Simulation summary

- zinc-blende ZnS in F-43m: r2SCAN volume 19.6 Å^3/atom [experiment: volume = 20.51 Å³/atom (diffraction)]
- Ti1 W2 in #139: PET-OMAD-S (machine-learned potential) volume 15.7 Å^3/atom
- ordered AlP₀.₅As₀.₅ in #115, biaxial ε∥ = +2%, (001) plane: GFN1-xTB (tight binding) volume 21.8 Å^3/atom
- ScGaAl2N4 in P-42m, +1.2% biaxial strain in the (001) plane: PBEsol volume 11.7 Å^3/atom
- Mo1 Ru1 Ti2 in #123: LDA volume 14.3 Å^3/atom
- B2 ruthenium aluminide, uniaxial strain ε = -0.8% along [110]: r2SCAN volume 13.2 Å^3/atom [experiment: unstrained RuAl (Pm-3m): volume = 13.39 Å³/atom (diffraction)]
- scandium monoselenide in #194: r2SCAN volume 20.6 Å^3/atom [experiment: ScSe (Fm-3m): volume = 20.09 Å³/atom (diffraction)]
- TaV in Pm-3m: PET-OMAD-S (machine-learned potential) volume 15.3 Å^3/atom
- wurtzite ZnO in P63mc, at 2 GPa: PBEsol volume 11.7 Å^3/atom [experiment: ZnO (P63mc) at ambient pressure: volume = 11.90 Å³/atom (293 K, diffraction)]
- Al3 Cu1 Pt1 Rh1 in #99: r2SCAN volume 13.5 Å^3/atom
- V in Im-3m: LDA volume 12.5 Å^3/atom [experiment: volume = 13.89 Å³/atom (diffraction)]
- titanium aluminide in #62: PBE volume 16.3 Å^3/atom
- Al1 In1 O3 in #160, biaxial ε∥ = -2.4%, (0001) plane: PBE volume 10.9 Å^3/atom
- L1₁-ordered PtCu, biaxial ε∥ = +2%, (0001) plane: MEAM (force field) volume 14.0 Å^3/atom
- ordered Ba₀.₇₅Ca₀.₂₅S in #221: PET-OMAD-S (machine-learned potential) volume 29.9 Å^3/atom
- antifluorite sodium oxide: PBE volume 14.6 Å^3/atom [experiment: volume = 14.25 Å³/atom (diffraction)]
- ordered Si₀.₅Sn₀.₅ in #187, biaxial ε∥ = +1.5%, (0001) plane: PBE volume 28.9 Å^3/atom
- Mg4PbGe in P4/mmm: LDA volume 23.0 Å^3/atom
- rock-salt CaS in Fm-3m, at 1 GPa: SevenNet-l3i5 (machine-learned potential) volume 23.0 Å^3/atom [experiment: CaS (Fm-3m) at ambient pressure: volume = 23.03 Å³/atom (diffraction)]
- MgZnO2 in P4/mmm, +0.8% biaxial strain in the (110) plane: PET-MAD-S 1.6 (machine-learned potential) volume 9.6 Å^3/atom
- Au1 Ge1 La1 in #186: r2SCAN volume 23.9 Å^3/atom [experiment: volume = 23.45 Å³/atom (diffraction)]
- Ta in Im-3m: PBEsol volume 17.7 Å^3/atom [experiment: volume = 18.06 Å³/atom (diffraction)]
- ordered PbSe₀.₅S₀.₅ in #123: PBEsol volume 27.2 Å^3/atom
- zinc-blende tin carbide: PBEsol volume 15.9 Å^3/atom
- rock-salt scandium arsenide in #225, P = 5 GPa: PET-OMAD-S (machine-learned potential) volume 18.8 Å^3/atom [experiment: ScAs (Fm-3m) at ambient pressure: volume = 20.39 Å³/atom (diffraction)]
- C1 Rh3 Y1 in #221: PET-OMAD-S (machine-learned potential) volume 14.0 Å^3/atom
- Sc2C in P-3m1: PET-OMAD-S (machine-learned potential) volume 17.6 Å^3/atom
- C1 Mo1 Ti1 in #156: r2SCAN+SOC volume 12.5 Å^3/atom
- rock-salt GaTe in Fm-3m: r2SCAN volume 25.2 Å^3/atom [experiment: GaTe (C2/m): volume = 29.94 Å³/atom (diffraction)]
- Ba1 Cd3 O4 in #221: PBEsol volume 15.1 Å^3/atom
- B2 TiRu in Pm-3m, +2% biaxial strain in the (110) plane: PBEsol volume 14.5 Å^3/atom [experiment: unstrained TiRu (Pm-3m): volume = 14.47 Å³/atom (diffraction)]
- trititanium aluminide in #194, P = 1.5 GPa: PET-OMAD-S (machine-learned potential) volume 15.9 Å^3/atom [experiment: Ti3Al (P63/mmc) at ambient pressure: volume = 16.72 Å³/atom (300 K, diffraction)]